Calculated properties

Calculations on hexagonal Au2 La1 (#191) with WC yield a heat of formation of -0.78 eV per atom.

Calculations on monoclinic C3 Ge3 Si5 Ta1 (#6) with DFT-PBEsol yield a D(E) averaged from about 0.4 eV below to about 0.4 eV above EF of 0.306 states/eV per atom.

Calculations on trigonal ordered Mg0.25Zn0.75O (#156) ((0001) in-plane biaxial strain of -1%) with HSE06@PBE yield a calculated minimum direct band gap of 2.995 eV. Experimentally, Mg0.25Zn0.75O (alloy, P63mc) has a band gap of 3.83 eV (film, optical absorption).

Calculations on monoclinic Al2 N7 P1 Sb6 (#8) with DFT-PBE yield an atomic volume of 17.2 Å³ per atom.